Formula  Space group  System  expt.  Method  Result
akimotoite (magnesium metasilicate)  -  -0.75% uniaxial deformation along [1-100]  unstrained MgSiO3 (R-3): volume = 8.75 Å³/atom (diffraction)  PET-MAD-S 1.6 (machine-learned potential)  volume 9 Å³/atom
MnNiCu2  I4/mmm  -  -  SevenNet-0 (machine-learned potential)  bulk modulus 129 GPa